DFT results

When Sc₃TaO₇ [Cmcm] is calculated with r2SCAN meta-GGA, the B0 is 187 GPa.
We ran r2SCAN meta-GGA on Laves phase Ti₂Ni₃Si and found that its heat of formation is -0.6 eV/atom.
When Y₂AsO₂ [P4₂/mnm] is calculated with r2SCAN meta-GGA, the D_calc is 4.92 g cm⁻³, the E_compound − E_competing phases is 93 meV/atom, the cohesion energy is 6.33 eV/atom and the total density of states (TDOS) at EF is 0.13 per eV per atom.
When Be₃PON₃ [Cmc2₁] is calculated with r2SCAN+rVV10, the magnetic moment is 0.0 Bohr magnetons per atom.
We ran HSE06 hybrid DFT on Cu₂ZnSnS₄ [Pmn2₁] and found that its calculated energy band gap is 1.3 eV.
We ran r2SCAN meta-GGA on TiGe₂NbO₆ [P1] and found that its max. atomic moment is 0.34 Bohr magnetons, its saturation magnetisation μ_0M_s is 0.00 T and its energetic preference for ferromagnetism over the lowest-lying alternative ordering is -10 meV per magnetic atom.
When ThAl₄C₄ [I4/m] is calculated with r2SCAN meta-GGA, the E_compound − E_competing phases is -28 meV/atom.
We ran r2SCAN meta-GGA on cubic perovskite RbPaO₃ and found that its ⟨γ⟩_Wulff is 1.03 J/m2, its flatness of the Wulff construction is 1, its elongation of the Wulff shape is 1, its ECS sphericity is 0.95 and its E_form (5 nm NP) is -3.220 eV/atom.
When orthorhombic MgGeN₂ is calculated with r2SCAN+rVV10, the calculated energy band gap is 3.3 eV. In experiments on MgGeN2 (Pna21), the band gap is 4.28 eV (film, optical transmittance).
When BiCu₁₅CdZn₈Ge₇S₃₂ [P1] is calculated with r2SCANh, the calculated energy band gap is 1.4 eV.
When SmFe₂Si₂(001) surface [I4/mmm] is calculated with r2SCAN meta-GGA, the surface energy is 1.9 J/m2.
When Sr₃Ca₂Pb₃(0001) surface [P6₃/mcm] is calculated with r2SCAN meta-GGA, the workfunction is 2.8 eV.
When Mg₄SnGe₁₁Se₂₄ [P2] is calculated with HSE06 hybrid DFT, the calculated band gap including spin-orbit coupling is 1.56 eV.
When Li₂Ga₅Se₈ [P-4] is calculated with r2SCAN+rVV10, the D_calc is 4.51 g cm⁻³, the E_compound − E_competing phases is 97 meV/atom, the cohesion energy is 3.45 eV/atom and the total density of states (TDOS) at EF is 0.16 per eV per atom.
We ran OFR2 on Mo₉Zn₇Al₂₀ [Fmmm] and found that its atomic volume is 15 Å^3/atom.
When Ni₃SnGe₂ [P6/mmm] is calculated with r2SCAN meta-GGA, the atomic volume is 15 Å^3/atom.
When Ba₃CuV₄(PO₄)₈ [P1] is calculated with r2SCAN+U, the D_calc is 3.67 g cm⁻³ and the E_compound − E_competing phases is 25 meV/atom.
When NiGaSi [Pnma] is calculated with r2SCAN meta-GGA, the atomic volume is 14 Å^3/atom.
We ran r2SCAN meta-GGA on H in an interstitial position in Ti₂VN₃ [C2/m] and found that its binding energy of a single interstitial H atom is -2.27 eV, its lattice volume expansion due to a single hydrogen interstitial is 4.1 Å³ and its change in total magnetic moment of the cell on adding one H atom is 0.02 Bohr magnetons.
We ran r2SCAN meta-GGA on Al₅SnAs₃Te(010) surface [Cm] (remark: on (010), with the saddle 0.72 eV below the gas) and found that its kinetic barrier to dissociative adsorption of NH₃ gas with the r2SCAN meta-GGA is 0.00 eV.
When HfZn₄P₄ [P-3m1] is calculated with r2SCAN+rVV10, the magnetic moment is 0.0 Bohr magnetons per atom.
We ran r2SCAN+rVV10 on LiTaO2 [P63/mmc] and found that its magnetic moment is 0.0 Bohr magnetons per atom.
We ran HSE06 hybrid DFT on CoScCrO₄ [Imma] and found that its calculated Eg^dir is 3.62 eV.
We ran r2SCAN+U on Sr₈AlV₃O₁₆ [C2/m] and found that its B0 is 136 GPa.
When CaAgZnAs₂ [P3m1] is calculated with r2SCAN meta-GGA, the atomic volume is 22 Å^3/atom.
When GeO₂ [I4/m] is calculated with DFT (PBEsol), the magnetic moment is 0.0 Bohr magnetons per atom.
When Ni₂InPb₂Bi₄(001) surface [Pmn2₁] (no spin) is calculated with r2SCAN meta-GGA, the surface energy is 0.2 J/m2.
We ran r2SCAN meta-GGA on Na2MgAl2SiO4(PO4)2 [I41/acd] and found that its B0 is 151 GPa.
We ran r2SCAN meta-GGA on Mn₂Pd [Immm] and found that its atomic volume is 15 Å^3/atom.
We ran HSE06, as a correction to r2SCAN+rVV10 on TlAsO₃(0001) surface [R-3] and found that its HSE06 ionization potential is 5.34 eV and its electron affinity (EA) from the HSE06 hybrid functional is 1.94 eV.
When RbYO₂ [R-3m] is calculated with r2SCAN+rVV10, the magnetic moment is 0.0 Bohr magnetons per atom.
When Sr₄GeN₄(021) surface [C2/c] is calculated with r2SCAN meta-GGA, the valence band maximum below the vacuum level is 1.9 eV.